compound; symmetry; system; method; remark; theoretical electronic band gap [eV]; lab value
SiO2; P6422; +1.5% uniaxial strain along [1-100]; HSE06@PBE; -; 7.42; unstrained SiO2 (phase not stated): band gap 9.0 eV (indirect)
Cd2ReC2; Imm2, orthorhombic; -; WC; -; 0.00; -
NaInSe2; R-3m, rhombohedral; -; HSE; -; 1.86; -
γ-Si3N4; Fd-3m; +1.6% biaxial strain in the (110) plane; GGA-PBEsol; -; 2.92; unstrained Si3N4 (cubic spinel, Fd-3m): band gap 4.8 eV (powder, soft X-ray absorption and emission spectroscopy)
14H-SiC; P3m1, trigonal; -2.4% biaxial strain parallel to (0001); GFN1-xTB (tight binding); -; 2.06; unstrained SiC (4H): band gap 3.2 eV (approximate value)
CuAlSiSe4; I-4, tetragonal; +3% biaxial strain in (001), no Poisson relaxation; rSCAN; -; 1.72; -
SrSnZr2O6; P4/mmm, tetragonal; -; PW91; -; 2.90; -
anatase-type SnO2; I41/amd, tetragonal; -; PBE+U; -; 1.60; SnO2 (rutile, P42/mnm): band gap 3.5 eV
Ag2Ga3Al3; P-4m2, tetragonal; -; GGA-PBE; -; 0.00; -
SnSiO4; P2, monoclinic; -; HSE06@PBE; -; 4.00; -
Mg4S2SeTe; P3m1, trigonal; -1.5% biaxial strain parallel to (0001); HSE06@PBE; -; 1.95; -
Na2CuCl3; P-3m1, trigonal; P = 12 GPa; HSE06+D3(BJ); -; 4.61; -
Li2PdO2; Immm, orthorhombic; -0.75% strain applied along the [010] axis; GW (G0W0@PBEsol); -; 2.95; -
InAuB2C2; P-3m1; on the lattice of InHgB2C2; r2SCAN+rVV10; -; 0.00; -
HfPtSe4; P2/m; +2% biaxial strain in the (100) plane; RPBE; doubtful: so small a gap may close between the k-points; 0.04; -
Ga4TeSe3; P3m1, trigonal; ε = -2.25% along [1-100], all other strain components zero; HSE06@PBE; -; 0.98; -